DFT results

- MnRu2Li [R-3m], at 12 GPa: PET-OMat-S (machine-learned potential) average volume per atom 11.5 Å³ per atom
- kotulskite (PdTe) [P63/mmc]: DFT-r2SCAN average volume per atom 21.8 Å³ per atom; vs measured: volume 21.17 Å³/atom (diffraction)
- Al5W [R32, rhombohedral]: r²SCAN+SOC average volume per atom 15.1 Å³ per atom
- BiGaPt2Zr2 [I-42d, tetragonal]: DFT-PBEsol average volume per atom 20.9 Å³ per atom